Simulation summary

## Cs2PdH4 in No. 136
SOGGA results
remark: doubtful: it includes the strain energy of another functional's geometry
heat of formation: -0.29 eV per atom

## Cs2H2S in No. 15
r²SCAN+D3(BJ) results
remark: doubtful: it includes the strain energy of another functional's geometry
heat of formation: -0.81 eV per atom

## Ga3AlPAs3 in No. 38, -0.75% biaxial strain in the (001) plane
MS-B86bl results
atomic volume: 22.4 Å³ per atom

## MoOBr2I2 in No. 12
r²SCAN+rVV10 results
atomic volume: 27.8 Å³ per atom

## ordered InP0.5Sb0.5 in No. 160
PBEsol results
Hill shear modulus: 23.31 GPa
VRH Young's modulus: 60.77 GPa
elastic tensor component C11: 85.49 GPa
elastic tensor component C12: 36.92 GPa
elastic tensor component C13: 30.23 GPa
elastic tensor component C33: 97.69 GPa

## vanadium(IV) sulfide in No. 166, +0.8% biaxial strain in the (0001) plane
rVV10 results
average DOS within approximately ±0.2 eV of the Fermi level: 0.552 states/eV per atom
mean Fermi velocity ⟨v_F⟩: 3.128 10⁵ m/s
spin polarization near E_F: 2.77 %
max. atomic spin moment m_s: 0.561 μ_B
energy difference ΔE with respect to the unstrained lattice: 0.131 meV/atom
⟨σ_∥⟩ (tension positive): 0.492 GPa

## Cu2Ag2SnSb in No. 99
HISS+SOC results
calculated E_gap: 0.00 eV

## Ge2N2O in No. 36, -2% uniaxial strain along [010]
r²SCAN results
unit cell dimension a: 9.371 Å
lattice parameter b: 5.659 Å
unit-cell parameter c: 5.126 Å
density: 4.625 g cm⁻³
avg. NN distance r_NN: 1.784 Å
min. N–1NN distance: 1.822 Å
measured: Ge2N2O (Cmc21): a = 9.312, b = 5.755, c = 5.105 Å (time-of-flight neutron diffraction, on the paper's own axes)

## BiPTe2I2 in Pm
rVV10 results
lowest q = 0 optical phonon frequency ν_opt (minus sign if imaginary): 42.68 cm⁻¹

## CsMgBiBr6 in P312
r²SCAN0 results
atomic volume: 40.3 Å³ per atom

## ordered Mg0.5Hg0.5Te in No. 156
PBEsol results
elastic tensor component C33: 62.51 GPa
elastic tensor component C44: 9.85 GPa
ν_H: 0.359
polycrystalline longitudinal sound velocity: 3.056 km/s
v_t (polycrystal): 1.433 km/s
θ_D from the mean sound velocity: 148.2 K

## ScV3O6 in No. 146
PBEsol results
net magnetic moment μ: 0.60 Bohr magnetons per atom

## CaPtF in R-3m
PET-MAD-S 1.6 (machine-learned potential) results
B_0: 94 GPa

## TiGe in No. 123
r²SCAN results
atomic volume: 15.7 Å³ per atom

## Li3CeBi2 in No. 164, +1.5% biaxial strain in the (10-10) plane, other dimensions held
PET-OMat-S (machine-learned potential) results
lowest q = 0 optical phonon frequency ν_opt (minus sign if imaginary): 58.08 cm⁻¹

## SrLaZn2Si2 in No. 12
PBEsol results
calculated E_gap: 0.00 eV